Q: What does PBE give for t-Te (10-11) (8.4 Å slab)?
A: The E_vac − E_F is 4.6 eV.
When Te (A8, P3121) is measured, the work function is 4.76 eV (photoelectric).

Q: What does mBJ give for rhombohedral AlGaO3 [R3c]?
A: The calculated band-gap energy is 6.2 eV.
In experiments on AlGaO3 (alloy, R-3c), the band gap is 6.45 eV (film, XPS energy-loss onset).

Q: What does LDA give for rhombohedral GeN2Zn (11-20) [R3m] (9.7 Å slab)?
A: The electron affinity (EA) is 5.3 eV.

Q: What does PBE give for a neutral boron vacancy defect (site 2 of 5) in monoclinic AsB5N2P2 [Cm] (40-atom simulation cell, with respect to the elemental phases)?
A: The formation energy is 1.1 eV.

Q: What does r2SCAN+D4 give for a free-standing 2D crystal of monoclinic ordered Sb2Se1.5Te1.5 [Pm] (layer count 2) (remark: doubtful)?
A: The ionization potential (IP) is 5.3 eV.

Task: estimate the PBE+D3(BJ) result for Sr2PbO4-type Cd2O4Sn.
Answer: calculated lowest direct bandgap 0.585 eV

Task: estimate the SCAN result for a free-standing 2D crystal of rhombohedral SSeW [R3m] (number of layers: 1) (remark: doubtful).
Answer: electron affinity (EA) 4.1 eV

Task: estimate the optB88-vdW result for monoclinic AlSe [C2/m].
Answer: calculated lowest direct bandgap 2.377 eV